{"compound": "K₂CuN", "space_group": "Pnma, no. 62", "method": "hybrid DFT (HSE06)", "calculated band-gap energy [eV]": 1.27}
{"compound": "CoCrO(PO4)", "space_group": "C2/c", "method": "r2SCANh", "calculated band-gap energy [eV]": 3.36}
{"compound": "sulvanite (Cu₃VS₄)", "method": "DD-r2SCANH with spin-orbit coupling", "calculated band-gap energy [eV]": 2.12, "lab value": "band gap 1.3 eV (infrared absorption edge)"}
{"compound": "Ag₂HfSe₃", "space_group": "C2/m, no. 12", "method": "hybrid DFT (HSE06)", "calculated band-gap energy [eV]": 1.38}
{"compound": "RaZn₂As₂", "space_group": "I4/mmm, no. 139", "method": "hybrid DFT (HSE06)", "calculated band-gap energy [eV]": 0.46}
{"compound": "CeCoAl", "space_group": "Cmcm, no. 63", "method": "DFT-PBE", "calculated band-gap energy [eV]": 0.00}
{"compound": "NaSmB₄O₈", "space_group": "P2₁2₁2, no. 18", "method": "r2SCAN+rVV10", "remark": "4f levels left out", "calculated band-gap energy [eV]": 5.84}
{"compound": "Ti₄ReOsPd₂", "space_group": "P4/mmm, no. 123", "method": "DFT-PBE", "calculated band-gap energy [eV]": 0.00}
{"compound": "VMo2Re", "space_group": "Immm", "method": "DFT (r2SCAN)", "calculated band-gap energy [eV]": 0.00}
{"compound": "RbPbO(BO₃)", "space_group": "Pnma, no. 62", "method": "DFT (r2SCAN)", "calculated band-gap energy [eV]": 1.66}
{"compound": "Li₂Pt₃S₄", "space_group": "Immm, no. 71", "method": "evGW0", "calculated band-gap energy [eV]": 1.76}
{"compound": "Na₂MgBeF₆", "space_group": "Fm3̄m, no. 225", "method": "DFT-PBE", "calculated band-gap energy [eV]": 6.52}
{"compound": "Pb2P2S6", "space_group": "P21/c", "method": "DFT (r2SCAN)", "calculated band-gap energy [eV]": 2.57, "lab value": "band gap 2.57 eV"}
{"compound": "Rb₂PtAs₂S₆", "space_group": "P3̄, no. 147", "method": "hybrid DFT (HSE06)", "calculated band-gap energy [eV]": 1.63}
{"compound": "K₂CoTiO₄", "space_group": "I4̄, no. 82", "method": "r2SCAN+U", "calculated band-gap energy [eV]": 3.51}
{"compound": "Li₂TlPS₄", "space_group": "I4̄2m, no. 121", "method": "hybrid DFT (HSE06)", "calculated band-gap energy [eV]": 2.85}